Simulation summary

According to r2SCAN, LaAc3 (space group Pm-3m) has a calculated bandgap of 0.00 eV.

At the PBE level, a (100) slab of LaScTe (space group P4/nmm) (11.1 Å film) shows a calculated bandgap of 0.00 eV.

According to HSE06@PBE, Mg5HgSTe5 (space group Cm) has a calculated bandgap of 2.32 eV.

At the PBE level, CdMg3SeTeS2 (space group Pmm2) shows a calculated bandgap of 1.49 eV.

At the B3LYP level, LaYN2 (space group P4/mmm) shows a calculated bandgap of 1.07 eV.

At the optB88-vdW level, a (100) slab of RbAuI3 (space group C2/m) (11.7 Å film) shows a calculated bandgap of 0.53 eV. As measured, bulk RbAuI3 (distorted double perovskite, monoclinic, C2/m) has a band gap of 1.11 eV (powder absorption spectroscopy).

According to HSE06@PBE, Al4As3P (space group P-43m) has a calculated bandgap of 2.01 eV.

According to HSE06@PBE, RbAlHf2O6 (space group P4/mmm) has a calculated bandgap of 3.98 eV.

At the LDA level, a (11-20) slab of MgZnO2 (space group R3m) (4.9 Å film) shows a calculated bandgap of 1.89 eV. Experimentally, Mg0.5Zn0.5O (alloy) has a band gap of 4.5 eV (film).

According to PBEsol, a (11-20) slab of CoCuGa3 (space group P3m1) (6.2 Å film) has a calculated bandgap of 0.00 eV.

According to PBE0@PBE, a (100) slab of ferroelectric orthorhombic ZrO2 (10.6 Å film) has a calculated bandgap of 6.39 eV. Experimentally, bulk ZrO2 (phase not stated) has a band gap of 5.8 eV (indirect).

According to mBJ, YSc4N5 (space group Immm) has a calculated bandgap of 0.93 eV.